* Hf2SSe3 (P3m1), -1% biaxial strain in the (0001) plane: PBE+D3(BJ) (remark: without LO-TO splitting) highest phonon wavenumber at q = 0 (without LO–TO splitting) 309 cm-1
* H6K2Pt (Fm-3m): DFT (PBE) V/N 15.4 Å³/atom
* Cu6CdCl8 (Fm-3m): DFT (PBE) density ρ 4.647 g/cc, mean nearest-neighbour (NN) spacing 2.591 Å, cell length a 10.36 Å, mean bond length between the Cu site and its 6 nearest neighbours 2.589 Å
* SnSiO4 (Cmmm), -3% biaxial strain in the (001) plane, other dimensions held: DFT (PBE) calculated bandgap energy 2.61 eV
* C4Ge4Si5Sn3 (P3m1): MS2 calculated bandgap energy 0.00 eV
* zinc-blende GaN, ε_[001] = +0.8%, uniaxial: DFT (LDA) V/N 11.3 Å³/atom; vs expt.: unstrained GaN (P63mc): volume 11.52 Å³/atom (diffraction)
* Ga4S2SeTe, atomically thin sheet: r2SCAN+D4 calculated minimum direct energy gap 1.971 eV
* Hf2CoNiSi2 (R3m), +1% uniaxial strain along [0001]: DFT (PBEsol) cell length a 4.038 Å, length of lattice vector c 20.00 Å, density ρ 9.363 g/cc, mean nearest-neighbour (NN) spacing 2.477 Å, shortest Ni–neighbor distance in the first coordination shell 2.480 Å, largest Ni–ligand distance in the first coordination shell 2.507 Å
* YNbO4 (P21), -1.6% biaxial strain in the (100) plane: MACE-MPA-0 (machine-learned potential) V/N 12.3 Å³/atom; vs expt.: unstrained YNbO4 (C2/c): volume 12.36 Å³/atom (diffraction)
* Hf4ZrSe10 (P-3m1), -0.8% biaxial strain in the (0001) plane: r2SCAN+D3(BJ) E_strained − E_unstrained 1.606 meV per atom, mean in-plane stress σ_∥ (positive = tensile) -1.216 GPa
* CoGe2PdPt2Si2 (I4mm), (001) biaxial strain, ε = +1%: revPBE V/N 15.2 Å³/atom
* O2Ti-II (Pbcn), ε_[001] = +0.5%, uniaxial: GFN1-xTB (tight binding) calculated minimum direct energy gap 2.031 eV; vs expt.: unstrained O2Ti (anatase, I41/amd): smallest direct gap 3.5 eV